Calculated properties

According to r2SCAN meta-GGA, substitutional Pd on the Ru site in Ru2B3 (No. 194) (dopant: Pd, 3.57%) has a D(E) averaged from about 0.4 eV below to about 0.4 eV above EF of 0.212 states/eV per atom.
At the DFT (PBEsol) level, a neutral Au antisite on the Al site in YAuAgAl (No. 216) (cell size N_atoms = 32) shows a D(E) averaged from about 0.4 eV below to about 0.4 eV above EF of 0.414 states/eV per atom.
At the rev-vdW-DF2 level, a neutral Ir vacancy in SrMg2Ir4Si4 (I-42m) (33-atom cell) shows a D(E) averaged from about 0.4 eV below to about 0.4 eV above EF of 0.334 states/eV per atom.
According to HSE06 hybrid DFT, substitutional Ti on the Sc site (next to 6 S) in Sc4SeS3 (No. 221) (1 of 16 replaced) has a D(E) averaged from about 0.4 eV below to about 0.4 eV above EF of 0.439 states/eV per atom.
According to DFT (PBEsol), a neutral Cu antisite on the Mn site in LiCu3MnSe4 (No. 215) (cell size N_atoms = 36) has a D(E) averaged from about 0.4 eV below to about 0.4 eV above EF of 0.558 states/eV per atom, a degree of spin polarisation around EF of 39.87 %, a total spin magnetic moment of the cell of 7.151 μB and a largest atomic spin magnetic moment of 2.861 μB.
According to rVV10, a neutral missing Hf atom (next to 3 Se and 3 Te) in Hf3Se4Te2 (No. 12) (cell size N_atoms = 27) has a D(E) averaged from about 0.4 eV below to about 0.4 eV above EF of 0.112 states/eV per atom.
According to OFR2, AuSnSb (No. 156) has a D(E) averaged from about 0.4 eV below to about 0.4 eV above EF of 0.480 states/eV per atom.
According to DFT (PBEsol), Sc6AsSe5 (No. 12) has a D(E) averaged from about 0.4 eV below to about 0.4 eV above EF of 0.531 states/eV per atom.
At the DFT (PBEsol) level, substitutional Zn on the B site (next to 3 N) in B5N4As (No. 44) (dopant: Zn, 10%) shows a D(E) averaged from about 0.4 eV below to about 0.4 eV above EF of 0.023 states/eV per atom.
At the r2SCAN meta-GGA level, W substituting for Bi in La3BiO (R-3m) (1 in 7) shows a D(E) averaged from about 0.4 eV below to about 0.4 eV above EF of 0.885 states/eV per atom.
According to HSE03, Ga substituting for Rh in SrRhPF (P4/nmm) (1 in 8) has a D(E) averaged from about 0.4 eV below to about 0.4 eV above EF of 0.276 states/eV per atom.
According to DFT (PBEsol), substitutional Ir on the Pt site (site 1 of 3) in Fe2Co3Pt5 (No. 123) (dopant: Ir, 20%) has a D(E) averaged from about 0.4 eV below to about 0.4 eV above EF of 1.175 states/eV per atom, a degree of spin polarisation around EF of -24.76 %, a total spin magnetic moment of the cell of 10.57 μB and a largest atomic spin magnetic moment of 2.873 μB.
At the mBEEF level, nickel aluminate (No. 141) (remark: doubtful: the cells may be in different spin or electronic states, so their differences needn't come from the stated change) shows a D(E) averaged from about 0.4 eV below to about 0.4 eV above EF of 0.444 states/eV per atom and a largest atomic spin magnetic moment of 1.651 μB.
According to r2SCAN+D3(BJ), substitutional Sn on the Zr site (site 1 of 2) in Hf3Zr2Se6Te4 (No. 156) (1 of 6 replaced) has a D(E) averaged from about 0.4 eV below to about 0.4 eV above EF of 0.196 states/eV per atom.
At the BEEF-vdW level, substitutional Zr on the Ta site (site 1 of 2) in Ta3V2CN4 (No. 187) (1 of 12 replaced) shows a D(E) averaged from about 0.4 eV below to about 0.4 eV above EF of 0.460 states/eV per atom.
As measured, CoNi3 (alloy, Fm-3m) has an ordered moment of 1.9 μB (for Co, neutron diffuse scattering). According to r2SCAN meta-GGA, CoNi3 (No. 12) has a D(E) averaged from about 0.4 eV below to about 0.4 eV above EF of 1.061 states/eV per atom, a degree of spin polarisation around EF of -73.14 % and a largest atomic spin magnetic moment of 1.881 μB.
According to DFT-LDA, Ir substituting for Pt in fluorite-type PtSn2 (Fm-3m) (1 in 8) (remark: doubtful) has a D(E) averaged from about 0.4 eV below to about 0.4 eV above EF of 0.337 states/eV per atom.
According to DFT (PBEsol), substitutional Al on the Ga site in Y3GaN (No. 166) (1 of 7 replaced) has a D(E) averaged from about 0.4 eV below to about 0.4 eV above EF of 0.362 states/eV per atom.
At the r2SCAN meta-GGA level, substitutional Nb on the La site in La2Cu2O5 (No. 55) (1 of 8 replaced) shows a D(E) averaged from about 0.4 eV below to about 0.4 eV above EF of 0.215 states/eV per atom.
At the r2SCAN+SOC level, Hf2PdSb3 (No. 115) shows a D(E) averaged from about 0.4 eV below to about 0.4 eV above EF of 0.476 states/eV per atom.
According to DFT (PBEsol), Ba2SmCu3O6 (P4/mmm) has a D(E) averaged from about 0.4 eV below to about 0.4 eV above EF of 0.768 states/eV per atom, a degree of spin polarisation around EF of 55.06 % and a largest atomic spin magnetic moment of 4.969 μB.
At the r2SCAN meta-GGA level, CrPt2Al (No. 123) shows a D(E) averaged from about 0.4 eV below to about 0.4 eV above EF of 0.458 states/eV per atom, a degree of spin polarisation around EF of 38.88 % and a largest atomic spin magnetic moment of 3.505 μB.
According to DFT (PBEsol), Zr substituting for Hf (site 1 of 5) in Hf12In3Ga (P4/mmm) (1 in 24) has a D(E) averaged from about 0.4 eV below to about 0.4 eV above EF of 0.799 states/eV per atom.
At the vdW-DF3-opt2 level, PdAu2Cu4Sn5 (No. 156) shows a D(E) averaged from about 0.4 eV below to about 0.4 eV above EF of 0.414 states/eV per atom.
At the v2-sregTM level, In substituting for Sn in Ba3SnN (Pm-3m) (1 in 8) shows a D(E) averaged from about 0.4 eV below to about 0.4 eV above EF of 1.185 states/eV per atom.
According to DFT (PBEsol), substitutional Pd on the Si site in ditantalum silicide (No. 140) (1 of 8 replaced) has a D(E) averaged from about 0.4 eV below to about 0.4 eV above EF of 0.602 states/eV per atom.
At the r2SCAN meta-GGA level, a neutral missing La atom in La2AuGa7 (No. 115) (cell size N_atoms = 30) shows a D(E) averaged from about 0.4 eV below to about 0.4 eV above EF of 0.318 states/eV per atom.
At the DFT-LDA level, Ni3AuSn2Sb (No. 1) shows a D(E) averaged from about 0.4 eV below to about 0.4 eV above EF of 0.508 states/eV per atom.
According to HSE12, a neutral missing Ag atom in Ca2AgIn8 (No. 123) (cell size N_atoms = 44) has a D(E) averaged from about 0.4 eV below to about 0.4 eV above EF of 0.360 states/eV per atom.
According to HSEsol, substitutional Zn on the Fe site (site 2 of 5) in Fe5Co (No. 164) (dopant: Zn, 10%) (remark: doubtful: the cells may be in different spin or electronic states, so their differences needn't come from the stated change) has a D(E) averaged from about 0.4 eV below to about 0.4 eV above EF of 0.527 states/eV per atom.
According to v2-sregTM, substitutional Mo on the Au site in beta-Ti3Au (No. 223) (dopant: Mo, 25%) has a D(E) averaged from about 0.4 eV below to about 0.4 eV above EF of 1.284 states/eV per atom.
At the MS-PBEl level, substitutional P on the N site (next to 4 Hf, 1 Mo and 1 Ti) in Hf2TiMoN2 (No. 38) (1 of 8 replaced) shows a D(E) averaged from about 0.4 eV below to about 0.4 eV above EF of 0.555 states/eV per atom.